At the GFN1-xTB (tight binding) level, B<sub>6</sub>N<sub>5</sub>As (P-62m) shows a volume of 10 Å³/atom.
According to DFT-r2SCAN, B1 lithium chloride has a volume of 16 Å³/atom. When LiCl (Fm-3m) is measured, the volume is 17.00 Å³/atom (diffraction).